First-principles data

Y5Zn2Sb [I4/mcm, tetragonal]
functional: r2SCAN
remark: metallic, and in good metals electrons carry most of the heat
ratio of bulk to shear moduli (K/G): 1.72
longitudinal wave velocity: 4.42 km s⁻¹
shear-wave speed c_s: 2.53 km s⁻¹
Debye-averaged speed of sound: 2.81 km s⁻¹
Debye temperature θ_D: 282 K
κ_L,min: 0.60 W m-1 K-1

Pt3AuB [R-3m, rhombohedral]
functional: r2SCAN
remark: metallic, and in good metals electrons carry most of the heat
ratio of bulk to shear moduli (K/G): 4.45
longitudinal wave velocity: 3.92 km s⁻¹
shear-wave speed c_s: 1.63 km s⁻¹
Debye-averaged speed of sound: 1.84 km s⁻¹
Debye temperature θ_D: 225 K
κ_L,min: 0.67 W m-1 K-1

LaYRu2Si4 [Pm]
functional: r2SCAN
remark: metallic, and in good metals electrons carry most of the heat
ratio of bulk to shear moduli (K/G): 2.05
longitudinal wave velocity: 5.97 km s⁻¹
shear-wave speed c_s: 3.24 km s⁻¹
Debye-averaged speed of sound: 3.62 km s⁻¹
Debye temperature θ_D: 408 K
κ_L,min: 0.99 W m-1 K-1

calcite-type iron(III) borate
functional: r2SCAN+U
ratio of bulk to shear moduli (K/G): 1.89
longitudinal wave velocity: 8.89 km s⁻¹
shear-wave speed c_s: 4.95 km s⁻¹
Debye-averaged speed of sound: 5.51 km s⁻¹
Debye temperature θ_D: 789 K
κ_L,min: 2.4 W m-1 K-1
experimental value: longitudinal speed of sound 9.385 km/s (trigonal, 298 K, Hill average of single-crystal stiffnesses, Brillouin scattering), transverse speed of sound 5.186 km/s (trigonal, 298 K, Hill average of single-crystal stiffnesses, Brillouin scattering), Debye temperature 830.2 K (single crystal, 298 K, from elastic constants, Hill average from single-crystal elastic constants, Brillouin scattering)

Ba6Cu11F34 [P-1]
functional: r2SCAN
ratio of bulk to shear moduli (K/G): 2.23
longitudinal wave velocity: 4.24 km s⁻¹
shear-wave speed c_s: 2.25 km s⁻¹
Debye-averaged speed of sound: 2.51 km s⁻¹
Debye temperature θ_D: 314 K
κ_L,min: 0.86 W m-1 K-1

Y4RuIr [C2/c, monoclinic]
functional: r2SCAN
remark: metallic, and in good metals electrons carry most of the heat
ratio of bulk to shear moduli (K/G): 2.80
longitudinal wave velocity: 3.71 km s⁻¹
shear-wave speed c_s: 1.82 km s⁻¹
Debye-averaged speed of sound: 2.05 km s⁻¹
Debye temperature θ_D: 208 K
κ_L,min: 0.48 W m-1 K-1

MnIr5Ga4 [P4/mmm, tetragonal]
functional: r2SCAN
remark: metallic, and in good metals electrons carry most of the heat
ratio of bulk to shear moduli (K/G): 2.61
longitudinal wave velocity: 4.83 km s⁻¹
shear-wave speed c_s: 2.43 km s⁻¹
Debye-averaged speed of sound: 2.73 km s⁻¹
Debye temperature θ_D: 338 K
κ_L,min: 0.93 W m-1 K-1

Y6Zn2S3 [C2/m, monoclinic]
functional: r2SCAN
remark: metallic, and in good metals electrons carry most of the heat
ratio of bulk to shear moduli (K/G): 1.82
longitudinal wave velocity: 4.95 km s⁻¹
shear-wave speed c_s: 2.79 km s⁻¹
Debye-averaged speed of sound: 3.10 km s⁻¹
Debye temperature θ_D: 319 K
κ_L,min: 0.70 W m-1 K-1

VAsO4 [P21/c, monoclinic]
functional: r2SCAN
ratio of bulk to shear moduli (K/G): 2.46
longitudinal wave velocity: 5.66 km s⁻¹
shear-wave speed c_s: 2.91 km s⁻¹
Debye-averaged speed of sound: 3.25 km s⁻¹
Debye temperature θ_D: 428 K
κ_L,min: 1.2 W m-1 K-1

CaNi4P3 [P4/mmm, tetragonal]
functional: r2SCAN
remark: metallic, and in good metals electrons carry most of the heat
ratio of bulk to shear moduli (K/G): 1.94
longitudinal wave velocity: 6.50 km s⁻¹
shear-wave speed c_s: 3.59 km s⁻¹
Debye-averaged speed of sound: 4.01 km s⁻¹
Debye temperature θ_D: 505 K
κ_L,min: 1.4 W m-1 K-1

Sr5As4 [Cmce, orthorhombic]
functional: r2SCAN+rVV10
ratio of bulk to shear moduli (K/G): 1.67
longitudinal wave velocity: 4.12 km s⁻¹
shear-wave speed c_s: 2.38 km s⁻¹
Debye-averaged speed of sound: 2.64 km s⁻¹
Debye temperature θ_D: 254 K
κ_L,min: 0.52 W m-1 K-1

Sc3Bi2Se [C2/m, monoclinic]
functional: r2SCAN+rVV10
remark: metallic, and in good metals electrons carry most of the heat
ratio of bulk to shear moduli (K/G): 1.68
longitudinal wave velocity: 4.24 km s⁻¹
shear-wave speed c_s: 2.44 km s⁻¹
Debye-averaged speed of sound: 2.71 km s⁻¹
Debye temperature θ_D: 278 K
κ_L,min: 0.60 W m-1 K-1

CaMn3Ge2 [P63/mmc, hexagonal]
functional: r2SCAN
remark: metallic, and in good metals electrons carry most of the heat
ratio of bulk to shear moduli (K/G): 1.73
longitudinal wave velocity: 4.46 km s⁻¹
shear-wave speed c_s: 2.55 km s⁻¹
Debye-averaged speed of sound: 2.83 km s⁻¹
Debye temperature θ_D: 318 K
κ_L,min: 0.76 W m-1 K-1

Zr7As2P2 [Imm2, orthorhombic]
functional: r2SCAN
remark: metallic, and in good metals electrons carry most of the heat
ratio of bulk to shear moduli (K/G): 2.08
longitudinal wave velocity: 5.86 km s⁻¹
shear-wave speed c_s: 3.17 km s⁻¹
Debye-averaged speed of sound: 3.54 km s⁻¹
Debye temperature θ_D: 391 K
κ_L,min: 0.94 W m-1 K-1

HfZr2Se6 [P-3m1, trigonal]
functional: r2SCAN+rVV10
ratio of bulk to shear moduli (K/G): 1.43
longitudinal wave velocity: 3.33 km s⁻¹
shear-wave speed c_s: 2.01 km s⁻¹
Debye-averaged speed of sound: 2.22 km s⁻¹
Debye temperature θ_D: 224 K
κ_L,min: 0.47 W m-1 K-1

Ca5Zr3F22 [P21212, orthorhombic]
functional: r2SCAN
ratio of bulk to shear moduli (K/G): 2.22
longitudinal wave velocity: 6.02 km s⁻¹
shear-wave speed c_s: 3.19 km s⁻¹
Debye-averaged speed of sound: 3.57 km s⁻¹
Debye temperature θ_D: 462 K
κ_L,min: 1.3 W m-1 K-1

NbCo4Ir [F-43m, cubic]
functional: r2SCAN
remark: metallic, and in good metals electrons carry most of the heat
ratio of bulk to shear moduli (K/G): 2.64
longitudinal wave velocity: 5.61 km s⁻¹
shear-wave speed c_s: 2.82 km s⁻¹
Debye-averaged speed of sound: 3.16 km s⁻¹
Debye temperature θ_D: 406 K
κ_L,min: 1.2 W m-1 K-1

ScNiRu2Ga4 [R-3m, rhombohedral]
functional: r2SCAN
remark: metallic, and in good metals electrons carry most of the heat
ratio of bulk to shear moduli (K/G): 2.58
longitudinal wave velocity: 4.58 km s⁻¹
shear-wave speed c_s: 2.31 km s⁻¹
Debye-averaged speed of sound: 2.59 km s⁻¹
Debye temperature θ_D: 316 K
κ_L,min: 0.86 W m-1 K-1

Sc2NTe [R-3m]
functional: r2SCAN
remark: metallic, and in good metals electrons carry most of the heat
ratio of bulk to shear moduli (K/G): 1.66
longitudinal wave velocity: 6.12 km s⁻¹
shear-wave speed c_s: 3.54 km s⁻¹
Debye-averaged speed of sound: 3.93 km s⁻¹
Debye temperature θ_D: 452 K
κ_L,min: 1.1 W m-1 K-1

Y6Ag5In [Cmmm, orthorhombic]
functional: r2SCAN
remark: metallic, and in good metals electrons carry most of the heat
ratio of bulk to shear moduli (K/G): 2.37
longitudinal wave velocity: 4.03 km s⁻¹
shear-wave speed c_s: 2.09 km s⁻¹
Debye-averaged speed of sound: 2.34 km s⁻¹
Debye temperature θ_D: 241 K
κ_L,min: 0.54 W m-1 K-1

Rh2CrGe [I4/mmm, tetragonal]
functional: r2SCAN
remark: metallic, and in good metals electrons carry most of the heat
ratio of bulk to shear moduli (K/G): 2.18
longitudinal wave velocity: 5.83 km s⁻¹
shear-wave speed c_s: 3.11 km s⁻¹
Debye-averaged speed of sound: 3.47 km s⁻¹
Debye temperature θ_D: 433 K
κ_L,min: 1.2 W m-1 K-1

Y2RhPd3Ge4 [P-4m2, tetragonal]
functional: r2SCAN
remark: metallic, and in good metals electrons carry most of the heat
ratio of bulk to shear moduli (K/G): 3.88
longitudinal wave velocity: 4.65 km s⁻¹
shear-wave speed c_s: 2.04 km s⁻¹
Debye-averaged speed of sound: 2.30 km s⁻¹
Debye temperature θ_D: 261 K
κ_L,min: 0.71 W m-1 K-1

HfAgGe [I4/mmm, tetragonal]
functional: r2SCAN
remark: metallic, and in good metals electrons carry most of the heat
ratio of bulk to shear moduli (K/G): 2.04
longitudinal wave velocity: 4.40 km s⁻¹
shear-wave speed c_s: 2.40 km s⁻¹
Debye-averaged speed of sound: 2.68 km s⁻¹
Debye temperature θ_D: 304 K
κ_L,min: 0.74 W m-1 K-1

HoNiSn [P-62m, hexagonal]
functional: r2SCAN
remark: metallic, and in good metals electrons carry most of the heat
ratio of bulk to shear moduli (K/G): 1.76
longitudinal wave velocity: 4.36 km s⁻¹
shear-wave speed c_s: 2.48 km s⁻¹
Debye-averaged speed of sound: 2.76 km s⁻¹
Debye temperature θ_D: 305 K
κ_L,min: 0.72 W m-1 K-1

SrCaCuSi3 [Fmmm, orthorhombic]
functional: r2SCAN
remark: metallic, and in good metals electrons carry most of the heat
ratio of bulk to shear moduli (K/G): 1.27
longitudinal wave velocity: 6.35 km s⁻¹
shear-wave speed c_s: 3.94 km s⁻¹
Debye-averaged speed of sound: 4.34 km s⁻¹
Debye temperature θ_D: 466 K
κ_L,min: 1.0 W m-1 K-1

FeIrAl2 [Fm-3m, cubic]
functional: r2SCAN
remark: metallic, and in good metals electrons carry most of the heat
ratio of bulk to shear moduli (K/G): 1.72
longitudinal wave velocity: 5.79 km s⁻¹
shear-wave speed c_s: 3.31 km s⁻¹
Debye-averaged speed of sound: 3.68 km s⁻¹
Debye temperature θ_D: 469 K
κ_L,min: 1.3 W m-1 K-1

La2AgSi [P21/m, monoclinic]
functional: r2SCAN
remark: metallic, and in good metals electrons carry most of the heat
ratio of bulk to shear moduli (K/G): 2.41
longitudinal wave velocity: 3.76 km s⁻¹
shear-wave speed c_s: 1.94 km s⁻¹
Debye-averaged speed of sound: 2.18 km s⁻¹
Debye temperature θ_D: 214 K
κ_L,min: 0.46 W m-1 K-1

BTON [P4mm, tetragonal]
functional: r2SCAN
ratio of bulk to shear moduli (K/G): 1.49
longitudinal wave velocity: 5.36 km s⁻¹
shear-wave speed c_s: 3.19 km s⁻¹
Debye-averaged speed of sound: 3.54 km s⁻¹
Debye temperature θ_D: 434 K
κ_L,min: 1.1 W m-1 K-1

Ag8SnSe6 [Pmn21]
functional: r2SCAN
ratio of bulk to shear moduli (K/G): 3.37
longitudinal wave velocity: 2.88 km s⁻¹
shear-wave speed c_s: 1.33 km s⁻¹
Debye-averaged speed of sound: 1.50 km s⁻¹
Debye temperature θ_D: 156 K
κ_L,min: 0.38 W m-1 K-1
experimental value: mean speed of sound 1.533 km/s (polycrystal, 295 K, ultrasonic pulse-echo)

Sr2YAgSe4 [P2/m, monoclinic]
functional: r2SCAN+rVV10
ratio of bulk to shear moduli (K/G): 2.07
longitudinal wave velocity: 4.17 km s⁻¹
shear-wave speed c_s: 2.26 km s⁻¹
Debye-averaged speed of sound: 2.52 km s⁻¹
Debye temperature θ_D: 251 K
κ_L,min: 0.54 W m-1 K-1

TiTaFe2 [P4/mmm, tetragonal]
functional: r2SCAN
remark: metallic, and in good metals electrons carry most of the heat
ratio of bulk to shear moduli (K/G): 1.82
longitudinal wave velocity: 5.28 km s⁻¹
shear-wave speed c_s: 2.98 km s⁻¹
Debye-averaged speed of sound: 3.31 km s⁻¹
Debye temperature θ_D: 411 K
κ_L,min: 1.1 W m-1 K-1

SrLa3Ru [Pm-3m, cubic]
functional: r2SCAN
remark: metallic, and in good metals electrons carry most of the heat
ratio of bulk to shear moduli (K/G): 2.37
longitudinal wave velocity: 3.26 km s⁻¹
shear-wave speed c_s: 1.69 km s⁻¹
Debye-averaged speed of sound: 1.90 km s⁻¹
Debye temperature θ_D: 169 K
κ_L,min: 0.33 W m-1 K-1